At the DFT (PBEsol) level, Ni3Pd2Al (C2/m) shows a volume of 12.3 Å³/atom.
At the DFT (PBEsol) level, Ti2Co3NiSiGe3 (P1) (+1% uniaxial strain along [100]) shows a volume of 13.4 Å³/atom.
According to PET-OMat-S (machine-learned potential), MnFe14Si (Cmmm) (+2.25% uniaxial strain along [100]) has a volume of 11.4 Å³/atom.
Experiment gives Ag3P11 (Cm) at ambient pressure a volume of 20.31 Å³/atom (diffraction). According to PET-OMAD-S (machine-learned potential), Ag3P11 (Cm) (at 4.5 GPa) has a volume of 18.5 Å³/atom.
According to PET-OMat-S (machine-learned potential), Mg2Cd5S5Se2 (Cm) has a volume of 26.2 Å³/atom.
According to r²SCAN+SOC, AgCu3Ga3 (I4mm) has a volume of 14.2 Å³/atom.
At the PET-MAD-S 1.6 (machine-learned potential) level, RuRh2In3 (I4/mmm) (I4/mmm order with 56% unlike pairs) shows a volume of 16.5 Å³/atom.
According to BEEF-vdW, TaTi2Se6 (C2/m) (-2.4% biaxial strain in the (001) plane) has a volume of 24.0 Å³/atom.
At the PET-OMat-S (machine-learned potential) level, Fe2NiPb (P4/mmm) shows a volume of 14.5 Å³/atom.
According to r²SCAN+D4, Rb2NaBi (P6_3/mmc) has a volume of 43.2 Å³/atom.
At the DFT (PBEsol) level, V2CrN (P6_3/mmc) shows a volume of 10.7 Å³/atom.
At the DFT-LDA level, SnCdSSe (P2/m) (-2.4% biaxial strain in the (001) plane) shows a volume of 21.8 Å³/atom.